DFT results

When SnBrCl (space group Pnma, no. 62) is calculated with r2SCAN+rVV10, the formation energy is -1.04 eV/atom.
We ran r2SCAN+rVV10 on thallium metavanadate (space group Cm, no. 8) and found that its formation energy is -2.05 eV/atom.
When ZnP3S3 (space group P-1) is calculated with r2SCAN+rVV10, the formation energy is -0.35 eV/atom.
When Tl₃SbS₄ (space group P1̄, no. 2) is calculated with r2SCAN+rVV10, the formation energy is -0.39 eV/atom.
When yttrium monotelluride (space group P6̄m2, no. 187) is calculated with DFT-PBEsol, the formation energy is -1.38 eV/atom.
We ran r2SCAN+rVV10 on ordered Ga₀.₅Al₀.₅F₃ (space group C2/m, no. 12) and found that its formation energy is -3.40 eV/atom.
We ran DFT (r2SCAN) on kotoite-type cadmium orthoborate and found that its formation energy is -1.92 eV/atom.
We ran DFT (r2SCAN) on VFeIrBe (space group F4̄3m, no. 216) and found that its formation energy is -0.40 eV/atom.
When NiAs-type platinum monobismuthide (space group P6₃/mmc, no. 194) is calculated with r2SCAN+rVV10, the formation energy is -0.27 eV/atom.
When LuAP (space group Pnma, no. 62) is calculated with r2SCAN+rVV10, the formation energy is -3.68 eV/atom.
We ran hybrid DFT (HSE06) on 3R-silver gallium oxide and found that its formation energy is -1.28 eV/atom.
We ran r2SCAN+D4 on antimonyl iodide (space group P4/nmm, no. 129) and found that its formation energy is -0.89 eV/atom.
We ran r2SCAN+U+rVV10 on CsVBr₃ (space group P6₃/mmc, no. 194) and found that its formation energy is -1.62 eV/atom.
We ran DFT-PBE on CsIn₃Te₅ (space group Cm, no. 8) and found that its formation energy is -0.49 eV/atom.
We ran DFT (r2SCAN) on Na₄In₂H (space group Cmmm, no. 65) and found that its formation energy is -0.19 eV/atom.
We ran DFT (r2SCAN) on PdBeSi₃ (space group P3m1, no. 156) and found that its formation energy is -0.01 eV/atom.
We ran DFT (r2SCAN) on LaRe₂Ga₂C (space group P4/mmm, no. 123) and found that its formation energy is -0.35 eV/atom.
When K2ZnSnSe4 (space group I-4) is calculated with DFT (r2SCAN), the formation energy is -0.99 eV/atom.
We ran DFT (r2SCAN) on Hg2Sb4O5Br4 (space group P21/c) and found that its formation energy is -1.05 eV/atom.
We ran DFT (r2SCAN) on LuIr₂BeB (space group Cmcm, no. 63) and found that its formation energy is -0.78 eV/atom.
We ran DFT (r2SCAN) on Li₃InAl₄Te₈ (space group P4̄, no. 81) and found that its formation energy is -0.69 eV/atom.
When PON (space group Ima2) is calculated with hybrid DFT (HSE06), the formation energy is -1.20 eV/atom. Measurements on PON (alloy, I-42d) find a formation enthalpy of -371.7 kJ/mol (298 K, high-temperature solution calorimetry in sodium molybdate melt).
When cesium selenocyanate (space group R3m, no. 160) is calculated with r2SCAN+rVV10, the formation energy is -0.38 eV/atom.
We ran r2SCAN+rVV10 on spinel magnesium indium selenide and found that its formation energy is -0.91 eV/atom.
When K2TlCl3 (space group Cmmm) is calculated with r2SCAN+rVV10, the formation energy is -1.91 eV/atom.
We ran r2SCAN+rVV10 on RbAg3TeSe (space group C2/m) and found that its formation energy is -0.46 eV/atom.
When Mg₇H₁₂F₂ (space group Cm, no. 8) is calculated with hybrid DFT (HSE06), the formation energy is -0.67 eV/atom.
We ran DFT (r2SCAN) on LiZrIn₂ (space group Cmmm, no. 65) and found that its formation energy is -0.38 eV/atom.
When As₈O₁₃ (space group R3m, no. 160) is calculated with DFT (r2SCAN), the formation energy is -1.24 eV/atom.
When Cu₂ZnAl₂ (space group P3̄m1, no. 164) is calculated with DFT-PBEsol, the formation energy is -0.18 eV/atom.
When Si₂ClF₃ (space group Cm, no. 8) is calculated with r2SCAN+rVV10, the formation energy is -2.25 eV/atom.
We ran r2SCAN+U on Li₂CoO₃ (space group C2/m, no. 12) and found that its formation energy is -1.68 eV/atom.